When alpha-lanthanum disulfide is calculated with DFT (r2SCAN), the proportion of κL due to wave-like phonon tunnelling at 300 K (Boltzmann equation, r2SCAN) is 5 %, the max/min LTC anisotropy at 300 K (DFT-r2SCAN + BTE) is 1.22 and the four-phonon contribution to the total scattering rate of heat-carrying phonons at 300 K (BTE, r2SCAN) is 5 %.

When BaGaSiH [P3m1, no. 156] is calculated with hybrid DFT (HSE06), the volume per atom is 21 Å³/atom. In experiments on it, the volume is 21.11 Å³/atom (diffraction).